Task: estimate the DFT-PBE result for GeBiSbTe4 (No. 3) ((001)-plane biaxial strain: +1.2%).
Answer: volume 34.4 Å³ per atom

Task: estimate the PET-OMAD-S (machine-learned potential) result for AlTlTe2 (No. 140).
Answer: volume 29.8 Å³ per atom

Task: estimate the DFT (LDA) result for ZrPb2GeN4 (No. 8) ((100)-plane biaxial strain: -3%).
Answer: volume 15.1 Å³ per atom

Task: estimate the DFT-PBE result for fluorite-type CuAl2 (No. 225) ((111)-plane biaxial strain: -0.5%).
Answer: volume 16.1 Å³ per atom
In the lab, unstrained CuAl2 (I4/mcm) shows a volume of 14.96 Å³/atom (diffraction).

Task: estimate the DFT-PBEsol result for SiGe5N8 (No. 6) ((001)-plane biaxial strain: +1.2%).
Answer: volume 12.4 Å³ per atom

Q: What does DFT-PBE give for elpasolite Cs2LiYCl6 (Fm-3m)?
A: The volume is 29.9 Å³ per atom.
Measurements on it find a volume of 28.82 Å³/atom (diffraction).

Task: estimate the SevenNet-l3i5 (machine-learned potential) result for RuRe (No. 166).
Answer: volume 14.5 Å³ per atom

Task: estimate the DFT-PBE result for Zn2MgO3 (No. 186).
Answer: volume 12.3 Å³ per atom

Task: estimate the WC result for wurtzite cadmium telluride (No. 186) (at p = 0.5 GPa).
Answer: volume 34.1 Å³ per atom
As measured, CdTe (F-43m) at ambient pressure has a volume of 34.01 Å³/atom (diffraction).

Q: What does DFT-PBE give for AlGaSc2N4 (No. 156) (at p = 3 GPa)?
A: The volume is 12.7 Å³ per atom.

Q: What does PET-OMat-S (machine-learned potential) give for Y2Sc3AlN6 (P3m1)?
A: The volume is 12.1 Å³ per atom.

Q: What does DFT-PBE give for Ni3Co4Mn (No. 115) (-2% uniaxial deformation along [001])?
A: The volume is 11.1 Å³ per atom.

Q: What does DFT-PBEsol give for InAlPAs (Pmm2) (-1% uniaxial strain along [100])?
A: The volume is 23.9 Å³ per atom.

Task: estimate the DFT (LDA) result for Ga2HgAs2 (No. 65).
Answer: volume 19.7 Å³ per atom

Task: estimate the r2SCAN+rVV10 result for Ti2HfBaO7 (No. 74).
Answer: volume 12.2 Å³ per atom

Task: estimate the DFT-PBE result for MoZrN2 (No. 164).
Answer: volume 11.2 Å³ per atom